At the PBEsol level, SrCu2Ga [R-3m] (-0.5% uniaxial strain along [0001]) shows a calculated band gap of 0.00 eV.

At the HSE06 level, Hf2ZrTiO8 [R3m] shows a calculated band gap of 3.53 eV.

At the HSE06 level, rhombohedral Ga1 In2 O6 Sc1 [R3] (under biaxial strain of -3.6% in the (0001) plane, other dimensions fixed) shows a calculated band gap of 4.33 eV.

At the GW (G0W0 from PBE) level, hexagonal indium monosulfide (InS) [P63/mmc] shows a calculated band gap of 1.47 eV. As measured, InS (orthorhombic, Pnnm) has a band gap of 2.11 eV (single crystal, 10 K, optical absorption).

According to HSE06, rhombohedral Cu1 Nb1 O3 [R-3c] has a calculated band gap of 1.36 eV. As measured, Cu1 Nb1 O3 (C2/m) has a band gap of 2.0 eV.

At the PBE0@PBE level, natrite (soda ash) (-1.5% equibiaxial strain in (001)) shows a calculated band gap of 6.48 eV.

According to r²SCAN, rhombohedral Ga1 O6 Sc3 [R3] (lattice fixed to that of In3GaO6) has a calculated band gap of 4.38 eV.

According to PBEsol, monoclinic trivanadium tetrasulfide (V3S4) [C2/m] (AFM stacking of FM (010) layers) has a calculated band gap of 0.00 eV.